Calculated properties

Experimentally, CdGa2Se4 (I-4) has a volume of 25.28 Å³/atom (diffraction). PBEsol+D3(BJ) gives CdGa2Se4 (P-42m) a mean atomic volume of 24.3 Å³/atom.

LDA predicts that TiSnS2Se2 (C2) has a mean atomic volume of 25.2 Å³/atom.

PET-OMAD-S (machine-learned potential) gives Hg2Zn3S4Se (R3m) (remark: without LO-TO splitting) an ω_max(Γ) of 330 cm-1.

DD-r2SCANH gives Be3ZnSe4 (#215) a calculated minimum direct band gap of 4.005 eV.

HSE06 gives FeGa2Si (#194) (lattice parameters set to FeAl2Si values) a density of states within about 0.2 eV of the Fermi energy of 0.286 states/eV per atom.

rev-vdW-DF2 gives SiTe (#36) (under biaxial strain of -3% in the (010) plane) (remark: without LO-TO splitting) an ω_max(Γ) of 517 cm-1.

PBEsol predicts that AgZn2InS4 (#121) (remark: doubtful) has an εs of 10.1.

r2SCAN predicts that Ti5Mo3 (P4/mmm) has a formation energy of -0.04 eV per atom.